Computed values

crystal  space group  system  method  result  expt.
Ti2O3  Immm  P substituting for O (site 1 of 2), 1 in 27  GFN1-xTB (tight binding)  density of states within about 0.4 eV of the Fermi level 1.380 states/eV per atom  -
Sn₅Ge₄Si₃  Cm, monoclinic  Tl(Sn) center (next to 1 Ge and 3 Sn), 1 in every 15 substituted  r2SCAN  lattice constant a 15.82 Å; lattice constant b 4.169 Å; lattice constant c 10.18 Å; mean distance from the doped site to its 4 nearest neighbours 2.715 Å; change in volume per atom -0.205 %  -
B2 IrAl  Pm3̄m, cubic  Co(Ir) center, 1 in every 16 substituted  r2SCAN  lattice constant a 2.988 Å; mean distance from the doped site to its 8 nearest neighbours 2.530 Å; change in volume per atom -0.700 %  -
Ti₂PtNiCu₂Al₂  P4̄m2, tetragonal  Ti(Ni)⁰ center, supercell of 32 atoms  HSE06  density of states within about 0.4 eV of the Fermi level 0.344 states/eV per atom; spin polarisation near the Fermi level -9.36 %; net spin moment of the cell 4.042 μB; largest spin moment on one atom 1.361 μB  -
Ca₆Mg₂N  Fm3̄m, cubic  -  OFR2  calculated band gap 0.00 eV  -
SrWO4  I41/amd  -  HSE06  energy of formation -2.66 eV per atom  SrWO4 (I41/a): formation enthalpy -1639 kJ/mol (298 K, Barin's thermochemical tables)
HfZr₂TiS₈  P2, monoclinic  2D sheet, layer count 2  mBEEF  electron affinity 5.69 eV  -
Pt₃Ni₅Ge₃Si₅  Cm, monoclinic  Ru(Ni) center (next to 3 Ge, 3 Ni, 1 Pt and 3 Si), 1 in every 10 substituted  r2SCAN  lattice constant a 10.72 Å; lattice constant b 6.960 Å; lattice constant c 7.969 Å; mean distance from the doped site to its 10 nearest neighbours 2.594 Å; change in volume per atom 0.867 %  -